First-principles data

crystal & symmetry & system & functional & result & measured \\
\hline
SnLi$_{2}$I$_{4}$ & P1, #1 & P1 atomic arrangement with 62% mixed pairs & PET-OMAD-S+D3(BJ) (machine-learned potential) & volume 30.2 Å³ per atom & - \\
Al$_{2}$V$_{5}$C$_{3}$ & R$\bar{3}$m, #166 & - & PET-OMat-S (machine-learned potential) & volume 11.5 Å³ per atom & - \\
Ru$_{2}$V$_{2}$Ti$_{2}$NbZr & P$\bar{4}$m2, #115 & - & r2SCAN & volume 16.0 Å³ per atom & - \\
CsLiZrF6 & P312 & - & r2SCAN & hole mass (harmonic mean over directions) 2.394 m_e & - \\
Zn$_{2}$SiO$_{4}$ & I$\bar{4}$2d, #122 & external pressure of 2.5 GPa & r2SCAN & volume 11.2 Å³ per atom & Zn2SiO4 (R-3) at ambient pressure: volume 12.42 Å³/atom (diffraction) \\
CdSr$_{3}$O$_{4}$ & Pm$\bar{3}$m, #221 & - & HSE06 & density 5.673 g/cm³; mean distance to the nearest neighbour 2.524 Å; lattice constant a 5.047 Å; mean distance from the Cd site to its 6 nearest neighbours 2.524 Å & - \\
SnCuLa$_{3}$Se$_{7}$ & P6$_{3}$, #173 & (0001) plane strained biaxially by +2%, remaining dimensions unchanged & PET-OMAD-S (machine-learned potential) & energy relative to the unstrained cell 6.550 meV/atom; mean in-plane stress, positive in tension 1.946 GPa & - \\
Ge3Si4C3 & Cm & +1.5% biaxial strain in the (100) plane & HSE06 & density of states within about 0.2 eV of the Fermi level 0.069 states/eV per atom; energy relative to the unstrained cell 4.335 meV/atom; mean in-plane stress, positive in tension 2.983 GPa & - \\